DFT results

[Boltzmann equation in r2SCAN] calcite-type ScBO3 in R-3c, temperature: 300: isotropic average of the lattice thermal conductivity tensor at room temperature (Boltzmann transport, r2SCAN meta-GGA) = 17.93 W/m-K, 300 K lattice thermal conductivity (LTC) in the lowest-κ direction from r2SCAN Boltzmann transport calculations = 17.15 W/m-K, anisotropy factor κ_lat(max)/κ_lat(min) at room temperature from the BTE with the r2SCAN meta-GGA = 1.07, mean ratio of phonon line width to phonon frequency at room temperature (DFT-BTE, r2SCAN) = 1.09 %, fractional contribution of intermode tunnelling to κph at room temperature from the phonon Boltzmann equation in r2SCAN = 2.30 % [lab value: thermal conductivity = 23 W/(m K) (along c, 300 K, absolute steady-state longitudinal heat flow)]
[PBE0, of the electrons alone, at long wavelengths] LuScO₃ in P6₃cm, hexagonal: birefringence magnitude = 0.042, index of refraction (n) = 1.937
[r2SCAN] Pd₄ZnAl₃ in I4/mmm, tetragonal: average volume per atom = 14 Å^3/atom
[r2SCAN+rVV10] KLaP₂S₆ in P2₁/c, monoclinic, (100) facet: specific surface energy = 0.2 J/m^2